{"formula": "rhombohedral zinc germanium nitride", "sg": "R3m", "case": "+0.8% (0001) biaxial strain", "xc": "DFT-PBE", "remark": "without LO-TO splitting", "highest Γ-point phonon frequency [cm-1]": 717, "lab value": "unstrained ZnGeN2 (Pna21): highest zone-centre phonon = 785.9 cm⁻¹ (single crystal, polarized micro-Raman)"}
{"formula": "zinc-blende GaAs", "sg": "F-43m", "case": "+1.5% biaxial strain in the (001) plane", "xc": "DFT-PBE", "remark": "without LO-TO splitting", "highest Γ-point phonon frequency [cm-1]": 259, "lab value": "unstrained GaAs (F-43m): highest zone-centre phonon = 269.1 cm⁻¹ (polycrystal, 295 K, micro-Raman)"}
{"formula": "tetragonal PbGeC₂", "sg": "P-4m2", "xc": "PBE+D3", "remark": "without LO-TO splitting", "highest Γ-point phonon frequency [cm-1]": 618}
{"formula": "anatase titania", "xc": "DFT (LDA)", "remark": "without LO-TO splitting", "highest Γ-point phonon frequency [cm-1]": 643, "lab value": "highest zone-centre phonon = 639 cm⁻¹ (anatase, powder, Raman)"}